Simulation summary

[DFT-PBE] AlGaAs2 (Cm), Cm order with 44% unlike pairs (remark: doubtful: it includes the strain energy of another functional's geometry): formation energy from the elements = -0.4 eV/atom
[DFT-PBEsol] hexagonal diamond (C), at 6 GPa: conduction-band effective mass = 0.37 m0; vs measured: C (diamond, Fd-3m) at ambient pressure: electron mass 0.386 m_e (single crystal, conductivity, time-resolved cyclotron resonance)
[DFT (LDA)] Hg5Se2Te3 (I-4m2): Voigt–Reuss–Hill shear modulus = 14.00 GPa, Hill Young's modulus EH = 38.42 GPa, C11 = 75.88 GPa, C12 = 31.53 GPa, C13 = 44.49 GPa, C33 = 58.28 GPa
[DFT-PBEsol] L12 Fe3Ga (Pm-3m), +0.75% biaxial strain in the (001) plane: crystallographic density Dx = 8.300 g/cm3, mean nearest-neighbour distance = 2.552 Å, shortest Ga–neighbor distance in the first coordination shell = 2.552 Å, distance from Ga to its farthest first-shell neighbor = 2.578 Å, out-of-plane strain normal to (001) = -1.268 %
[DFT-PBE] Sn2GeSiO8 (Pmmm), +0.8% uniaxial strain along [100]: conduction-band effective mass = 0.19 m0
[DFT-PBEsol] Bi2InSb3Te9, nanosheet: lattice constant a = 4.268 Å, b = 22.17 Å, mean nearest-neighbour distance = 2.995 Å, vertical distance between the top and bottom atoms = 7.402 Å
[GW (G₀W₀@PBEsol)] Ga3AlN4 (P3m1), +1.6% uniaxial strain along [0001]: calculated minimum direct band gap = 3.444 eV; vs measured: Ga3AlN4 (alloy, P63mc): band gap 3.95 eV (film, 106 nm, 300 K, spectroscopic ellipsometry)
[revTPSS] HfSn2SiO8 (Cmmm), -1.5% biaxial strain in the (001) plane: conduction-band effective mass = 0.28 m0
[DFT (r2SCAN)] Ag3VF8 (Cmcm): maximum local spin moment = 0.880 Bohr magnetons
[HSE06@PBE] tetragonal BiOCl (P4/nmm): calculated E_gap = 3.6 eV; vs measured: band gap 3.3 eV (layered tetragonal, powder, diffuse reflectance)
[DFT-PBEsol] marcasite-type RuSb2 (Pnnm), +1.5% biaxial strain in the (100) plane: E(ε) − E(0) = 6.415 meV per atom, average in-plane normal stress (+ tensile, − compressive) = 3.273 GPa
[DFT-PBE] Ni2SiGe (Pmc21): distance from Ge to its farthest first-shell neighbor = 2.451 Å
[rSCAN] Cd5Ga3 (R-3m) (remark: doubtful): total DOS at the Fermi energy = 0.268 states/eV per atom
[MACE-MPA-0+D3(BJ) (machine-learned potential)] CaSrO4 (C2/m): volume per atom = 14 Å³/atom
[PET-MAD-S 1.6 (machine-learned potential)] skutterudite LaRu4P12, -1% biaxial strain in the (001) plane: volume per atom = 15 Å³/atom
[DFT-PBEsol] rutile-type NiF2, +0.8% uniaxial strain along [110]: lattice constant a = 4.657 Å, c lattice constant = 3.031 Å, crystallographic density Dx = 4.885 g/cm3, mean nearest-neighbour distance = 1.991 Å, shortest Ni–neighbor distance in the first coordination shell = 1.985 Å, distance from Ni to its farthest first-shell neighbor = 2.001 Å; vs measured: unstrained NiF2 (P42/mnm): a = 4.651, c = 3.084 Å (diffraction); unstrained NiF2 (rutile, P42/mnm): density 4.815 g/cm³ (300 K, X-ray density)